First-principles data

Compound	Space group	Functional	Remark	Result	lab value
ScPt<sub>3</sub>Al<sub>2</sub>	P6<sub>3</sub>/mmc, #194	r²SCAN	-	bulk modulus B 172 GPa	-
Ni5PdP2	Immm	r²SCAN	-	width of the energy range where the principal components of Re ε differ in sign 0.00 eV; average interband dielectric loss factor ε″ over the 800–2500 nm band 36	-
Na<sub>2</sub>HfSe<sub>3</sub>	C2/m, #12	r²SCAN	-	electron density-of-states effective mass 0.87 mₑ; 300 K effective density of conduction-band states N<sub>C</sub> 2e+19 cm^-3; energy of the next conduction band above the lowest one 0.18 eV; effective hole mass 0.74 mₑ; hole DOS mass m<sub>dh</sub> 1.1 mₑ; N<sub>v</sub> at 300 K 3e+19 cm^-3	-
BaRhIrSn2	P4/nmm	r²SCAN	-	DOS at E<sub>F</sub> with SOC 0.64 per eV per atom	-
CaGa2SnO6	R-3	r²SCAN	-	energy offset between the first and second valence bands 0.00 eV	-
WRhIr<sub>2</sub>	Amm2, #38	r²SCAN	-	PDOS(E<sub>F</sub>) of tungsten 5d orbitals per eV per atom of W 0.50; PDOS(E<sub>F</sub>) of rhodium 4d orbitals per eV per atom of Rh 0.69; PDOS(E<sub>F</sub>) of iridium 5d orbitals per eV per atom of Ir 0.52	-
K<sub>2</sub>NaIrH<sub>6</sub>	Fm-3m, #225	r²SCAN	-	highest zero-field quadrupole resonance frequency of the H nuclei 0.068 MHz	-
Fr<sub>2</sub>CuNbS<sub>4</sub>	Fddd, #70	r2SCAN+rVV10	-	convex hull distance ΔE<sub>hull</sub> 0.0 meV/atom; theoretical density 4.90 g/cm3; formation energy with SOC -1.264 eV atom⁻¹	-
Ca3Ag4Sn4	Immm	r²SCAN	-	atomic volume 24.2 Å^3/atom	-
RbKBr2	P4/mmm	r2SCAN+rVV10	-	energy offset between the first and second valence bands 0.00 eV	-
SrYCuTeSe<sub>2</sub>	Cmcm, #63	HSE	-	theoretical VBM–CBM gap 1.55 eV	-
C24H42As2Br2Pd	P-1	r2SCAN+rVV10 shifted to the HSE06 gap	-	589 nm refractive index along an indicatrix axis inclined at 60° to b 1.78; refractive index at 589 nm in a direction 41° from the a axis 1.82; 589 nm refractive index for polarization 26° off the c-axis 1.95	-
Rh3Bi2S2	R-3m	r²SCAN	metallic, and in good metals electrons carry most of the heat	B/G ratio 2.72; speed of longitudinal sound waves 4.01 km s⁻¹; v<sub>t</sub> 1.99 km s⁻¹; mean acoustic wave velocity 2.23 km s⁻¹; Debye temperature 248 K; amorphous limit of the lattice thermal conductivity 0.62 W/m·K	Rh3Bi2S2 (low-temperature threefold monoclinic superstructure, C2/m): Debye temperature 209 K (single crystal, calorimetric, low-temperature specific heat)
C<sub>14</sub>H<sub>8</sub>N<sub>2</sub>O<sub>4</sub>	Pc, #7	r2SCAN+rVV10	-	elastic tensor component C<sub>44</sub> 1.9 GPa; elastic tensor component C<sub>55</sub> 6.0 GPa; elastic tensor component C<sub>66</sub> 3.6 GPa; elastic tensor component C<sub>15</sub> -1.7 GPa; elastic tensor component C<sub>25</sub> -0.4 GPa; elastic tensor component C<sub>35</sub> 2.2 GPa	-
Sc<sub>2</sub>ZrAlO	P4/mmm, #123	r²SCAN	-	main component V<sub>zz</sub> of the EFG tensor at Sc 3.82 ×10²¹ V/m²; EFG asymmetry parameter η at the Sc site 0.71; size of the Sc NMR quadrupolar coupling C<sub>Q</sub> 20.3 MHz; highest zero-field quadrupole resonance frequency of the Sc nuclei 4.12 MHz; main component V<sub>zz</sub> of the EFG tensor at Zr -0.84 ×10²¹ V/m²; EFG asymmetry parameter η at the Zr site 0.00	-
SmRuSi	P4/nmm, #129	r²SCAN	-	atomic volume 20.0 Å^3/atom	volume 19.50 Å³/atom (diffraction)